Calculated properties

Q: What does r2SCANh give for Cu₃ZnV₄O₁₄ (P1)?
A: The computed band gap Eg is 2.72 eV.

Task: estimate the HSE06 result for Ho₂AlS (Cmcm) (remark: 4f levels left out).
Answer: computed band gap Eg 0.00 eV

Q: What does r2SCAN+rVV10 give for ZrTe₅(041) (Cmcm)?
A: The surface energy is 0.23 J m⁻².

Q: What does r2SCAN give for ZrVN (P4/nmm)?
A: The K0 is 233 GPa.

Q: What does ensemble Monte Carlo (on r2SCAN's valleys corrected by HSE06) give for Ga3AlP4 (I-42m)?
A: The electron drift velocity at 100 kV/cm and 600 K is 0.65 10⁷ cm/s.

Task: estimate the r2SCAN+D4 result for the (0001) surface of Sc2SiCl2 (R-3m).
Answer: work function 4.51 eV

Task: estimate the r2SCAN result for ThCu2In (Fm-3m).
Answer: magnetic moment 0.00 Bohr magnetons per atom

Q: What does r2SCAN give for CaBeTe₂ (Fdd2)?
A: The heat of formation is -1.04 eV/atom.

Task: estimate the Boltzmann equation in PBEsol result for CaAl₂Sb₂O₇ (R3̄) (temperature: 300).
Answer: PBEsol-BTE ⟨κ_lat⟩ at 300 K 3.72 W/m·K, lattice thermal conductivity along the least conductive direction at 300 K (BTE, PBEsol) 2.57 W/m·K, max/min anisotropy ratio of κ_lat at 300 K from Boltzmann transport calculations using the PBEsol functional 1.67, mean relative phonon linewidth at 300 K (BTE, PBEsol) 2.20 % and relative contribution of phonon coherences to the lattice thermal conductivity at 300 K (BTE, PBEsol) 5.68 %

Task: estimate the r2SCAN+U+rVV10 result for CdMn₂Cl₆ (P3̄1m).
Answer: K0 24 GPa

Q: What does evGW0 give for B20 RuSi?
A: The computed band gap Eg is 0.48 eV.
As measured, it has a band gap of 0.31 eV (activated resistivity).

Q: What does Ziman's formula (on r2SCAN's electron-phonon coupling, with PBEsol's spin-orbit correction) give for Sc₂TiRe₃ (R3̄m)?
A: The r2SCAN phonon-limited temperature coefficient of resistivity α at 300 K with any correction for spin-orbit coupling is 0.369 % per K.

Task: estimate the r2SCAN result for Sr₂Rh₄PtB₄(133) (Fmmm).
Answer: work function 3.53 eV

Task: estimate the PBE0, of the electrons alone, at long wavelengths result for Ba₃Hf₂O₇ (I4/mmm).
Answer: linear birefringence 0.011 and n 1.980

Task: estimate the r2SCAN+rVV10 result for Nb₈Fe(012) (Fmmm).
Answer: surface energy 2.75 J m⁻²

Task: estimate the HSE06 result for Al₂Si₂O₇ (C2/m).
Answer: computed direct band gap 7.30 eV